First-principles data

PBEsol+D3(BJ) gives KAlSi (F-43m) a volume of 23.5 Å^3/atom. Measurements on ZnS (P63mc) find an electron mass of 0.28 m_e (experimental value quoted from Madelung's 1992 compilation). vdW-DF gives wurtzite ZnS (P6_3mc, hexagonal) an effective mass of electrons of 0.17 m_0. DFT-PBEsol predicts that cooperite (PtS) (at 7.5 GPa) has a bulk modulus of 183 GPa. MACE-MPA-0 (machine-learned potential) predicts that HfP2 (hafnium phosphide) (P6/mmm, hexagonal) has a volume of 16.7 Å^3/atom. Experiment gives unstrained BN (F-43m) a volume of 5.91 Å³/atom (diffraction). PET-MAD-S 1.6 (machine-learned potential) predicts that zinc-blende BN ((110) in-plane biaxial strain of -3%) has a volume of 5.5 Å^3/atom. Experimentally, KF (Fm-3m) at ambient pressure has a highest zone-centre phonon of 185.8 cm⁻¹. rSCAN predicts that KF (potassium fluoride) (Fm-3m, cubic) (at 5 GPa) (remark: without LO-TO splitting) has a highest-frequency Γ mode without LO–TO splitting of 253 1/cm. Experiment gives AlN (P63mc) a density of 3.26 g/cm³ (wurtzite, 300 K). DFT-PBEsol predicts that wurtzite AlN has a mass density of 3.253 g cm⁻³, a mean nearest-neighbour distance of 1.891 angstrom and an avg. distance from Al to its 4 NNs of 1.894 angstrom. DFT-PBEsol predicts that TiMoVC2 (titanium molybdenum vanadium carbide) (R3m, rhombohedral) has a mass density of 6.671 g cm⁻³, a mean nearest-neighbour distance of 2.073 angstrom, an a-axis lattice constant of 2.995 angstrom, a c lattice constant of 21.04 angstrom and an average of the 3 shortest interatomic distances from the Mo site of 2.057 angstrom.